First-principles data

Mg12Zn11SnSe24 in Pm by HSEsol → formation energy per atom -1.08 eV per atom
K2SeO3 in No. 147 by r2SCAN+rVV10 → formation energy per atom -1.65 eV per atom [experimental value: K2SeO3 (phase not stated): formation enthalpy = -981.09 kJ/mol (298.15 K, reaction calorimetry)]
Sc-Ni-Sn compound Sc3NiSn2 in No. 62 by r²SCAN → formation energy per atom -0.66 eV per atom
lead indium telluride (PbInTe2) in No. 166 by r2SCAN+rVV10 → formation energy per atom -0.41 eV per atom
WMnP2 in P21/m by r²SCAN → formation energy per atom -0.51 eV per atom
calcium zinc nitride (Ca2ZnN2) in No. 139 by r²SCAN → formation energy per atom -0.87 eV per atom [experimental value: formation enthalpy = -379 kJ/mol (298 K, calorimetry)]
wadeite-type K2TiSi3O9 by r2SCAN+rVV10 → formation energy per atom -3.01 eV per atom [experimental value: formation enthalpy = -4395.1 kJ/mol (wadeite, 298 K, drop-solution calorimetry)]
ZnInAsTe in No. 160 by r2SCAN+rVV10 → formation energy per atom -0.44 eV per atom
CaPtGa3 in I4mm by r2SCAN+rVV10 → formation energy per atom -0.71 eV per atom
Er-Ag-Sn compound ErAgSn in No. 186 by r2SCAN+rVV10 → formation energy per atom -0.66 eV per atom
lead telluride (Pb5Te7) in No. 12 by r2SCAN+rVV10 → formation energy per atom -0.23 eV per atom
barium palladium sulfide (BaPd2S4) in No. 11 by r²SCAN → formation energy per atom -1.01 eV per atom
barium copper telluride (BaCu2Te2) in No. 62 by r²SCAN → formation energy per atom -0.87 eV per atom
Ti15VO24 in P1 by r²SCAN → formation energy per atom -3.14 eV per atom
hafnium vanadium arsenide (HfVAs) in No. 139 by r²SCAN → formation energy per atom -0.87 eV per atom
orthorhombic barium dihydride, spin polarisation off by r2SCAN+rVV10 → formation energy per atom -0.66 eV per atom [experimental value: BaH2 (Pnma): formation enthalpy = -40.8 kcal/mol (298 K)]